First-principles data

Ti$_4$SiC$_3$ [Pm$\bar{3}$m, #221] by PET-MAD-S 1.6 (machine-learned potential) -> incompressibility 200 GPa
In$_3$AlNP$_3$ [Cm, #8], +1.8% shear strain between [001] and [010] by r2SCAN -> softest optical mode frequency at q = 0 (negative if unstable) 59.21 1/cm
RbSrCO$_3$F [P$\bar{6}$m2, #187], +2% biaxial strain in the (10-10) plane by r2SCAN (remark: without LO-TO splitting) -> maximum zone-center phonon frequency (no LO-TO splitting) 1449 1/cm
Ni$_2$AgZn [P4/mmm, #123], at 6 GPa by HSE06 (remark: without LO-TO splitting) -> maximum zone-center phonon frequency (no LO-TO splitting) 253 1/cm
InFBrI [R3m, #160] by SevenNet-l3i5+D3(BJ) (machine-learned potential) -> cell volume per atom 25.3 Å³ per atom
ε-Au$_3$In by r2SCAN -> lattice parameter along the a axis 4.693 Å, b-axis lattice constant 6.021 Å, length of lattice vector c 5.211 Å, calculated density 15.92 g/cm3, mean nearest-neighbour (NN) spacing 2.912 Å, minimum first-shell coordination distance d$_{min}$ of In 2.910 Å; vs measured: a = 4.746, b = 5.864, c = 5.168 Å (X-ray diffraction, on the paper's own axes)
ZrPtNi$_4$ [F$\bar{4}$3m, #216], at 7.5 GPa by PBEsol+DMFT -> largest long-lived d-shell local moment in the paramagnetic state 0.145 Bohr magnetons, largest instantaneous d-electron local moment 1.022 Bohr magnetons, effective mass enhancement 1.521
Ca$_2$Sn$_3$O$_8$ [C2/m, #12] by r2SCAN+D3(BJ)-ATM -> ε$_s$ 8.9
ordered Ga$_{0.4}$Al$_{0.6}$N [I4/mmm, #139], +3.6% shear strain between [110] and [001] by PET-MAD-S 1.6 (machine-learned potential) -> ΔE vs. the undeformed cell 9.447 meV per atom, σ$_{shear}$ 9.656 GPa
Zr$_2$PbAsTe$_2$ [P$\bar{4}$m2, #115] by LDA -> softest optical mode frequency at q = 0 (negative if unstable) 68.71 1/cm
tetragonal TbCo₂Si₂ [I4/mmm, no. 139] by PBEsol -> electronic DOS in a window of about ±0.4 eV centered on the Fermi energy 1.722 states/eV per atom, degree of spin polarisation around E$_F$ -61.85 %, largest normal-mode wavenumber at the simulation cell's Brillouin-zone center 417.3 1/cm, maximum local spin moment 5.961 Bohr magnetons
W$_2$V$_3$C$_5$ [P$\bar{6}$m2, #187] by PBEsol+DMFT -> largest long-lived d-shell local moment in the paramagnetic state 0.257 Bohr magnetons, largest instantaneous d-electron local moment 1.751 Bohr magnetons, effective mass enhancement 1.212